YPt2B2C in I4/mmm was studied in DFT-PBEsol (remark: without LO-TO splitting), where its top optical phonon equals 1367 cm-1.
Within DFT-PBEsol, Zr2AlO in No. 194 (remark: without LO-TO splitting) is found to have a top optical phonon of 471 cm-1.
Within r2SCAN+D3(BJ), C4H9Cl2F3O3PSeSb in No. 14 (lattice parameters set to C4H9Cl2F3O3PSSb values) (remark: without LO-TO splitting) is found to have a top optical phonon of 3179 cm-1.
Within PET-MAD-S 1.6 (machine-learned potential), an ultrathin sheet of B2NSb (biaxially strained in plane by +1.5%) (remark: without LO-TO splitting) is found to have a top optical phonon of 1133 cm-1.
Cs2InBr5 in No. 123 was studied in DFT (LDA) (remark: without LO-TO splitting), where its top optical phonon equals 202 cm-1.
Within DFT-PBEsol, Rb2SiF6 in No. 225 (lattice parameters set to Cs2SiF6 values) (remark: without LO-TO splitting) is found to have a top optical phonon of 707 cm-1. As measured, unstrained Rb2SiF6 (Fm-3m) has a highest zone-centre phonon of 732 cm⁻¹ (powder, infrared absorption in Nujol mull).
Ti2WP2 in No. 127 was studied in DFT-r2SCAN (remark: without LO-TO splitting), where its top optical phonon equals 407 cm-1.
HfOS in P213 (+1.5% uniaxial strain along [001]) was studied in DFT-r2SCAN (remark: without LO-TO splitting), where its top optical phonon equals 597 cm-1.